First-principles data

With hybrid DFT (HSE06), we obtain for ScCoIr₂B₂ (scandium cobalt iridium boride) (space group Cccm, orthorhombic) (+1% biaxial strain parallel to (010)) (remark: doubtful: the differences between the cells may be largely numerical noise or rounding) a density of states N(E) averaged over approximately EF ± 0.4 eV of 0.242 states/eV per atom. With PET-MAD-S 1.6+D3(BJ) (machine-learned potential), we obtain for AgNCO (space group P2₁/m, monoclinic) a V/N of 14.0 A^3/atom. When it is measured, the volume is 14.89 Å³/atom (diffraction). Calculations on Tl₃VSeS₃ (space group R3m, rhombohedral) with vdW-DF2 yield a formation energy of -0.81 eV per atom. With N12, we obtain for CaAlSi (calcium aluminum silicide) (space group P4/nmm, tetragonal) an incompressibility of 62 GPa. Calculations on kesterite MgCu₂SnSe₄ (+1.5% [110]/[001] shear strain) with DFT (PBEsol) yield an E_strain of 0.471 meV per atom and a shear stress τ of 0.434 GPa. Calculations on Pd₄Se (palladium selenide) (space group P-42₁c, tetragonal) with DFT (r2SCAN) yield a unit-cell parameter a of 5.272 Å, a c-axis lattice parameter of 5.690 Å, a volumetric mass density of 10.60 g/cm3, a ⟨dNN⟩ of 2.470 Å, a minimum distance from Se to its nearest neighbors of 2.470 Å and a first-shell Se bond distance (max.) of 2.511 Å. When it is measured, a = 5.23, c = 5.643 Å and the density is 10.74 g/cm³ (pycnometry). With DFT (r2SCAN), we obtain for YZrGe (space group P4/nmm) a c-axis resistivity–mean free path product of 43.80 10⁻¹⁶ Ω m². With DFT (PBEsol), we obtain for Sr₄GeTeI₂ (space group P2/m, monoclinic) (+3% [100] uniaxial strain) an E_strain of 3.839 meV per atom and a uniaxial stress (+ tensile, − compressive) of 1.105 GPa.